Simulation summary

| compound | space group | system | method | result | experiment |
|---|---|---|---|---|---|
| B2Se2ClF | #38 | - | r2SCAN+D3(BJ) | reciprocal of the direction-averaged inverse hole effective mass 0.805 mₑ; highest zone-center phonon frequency of the computed cell 1340 1/cm; formation energy referenced to the Amm2 phases of BSeF and BSeCl -1.380 meV/atom | - |
| hexagonal MnCoGe | - | +2.4% biaxial strain in the (10-10) plane | hybrid DFT (HSE06) | net magnetization 1.61 Bohr magnetons per atom | unstrained MnCoGe (P63/mmc): net moment = 0.927 μB/atom |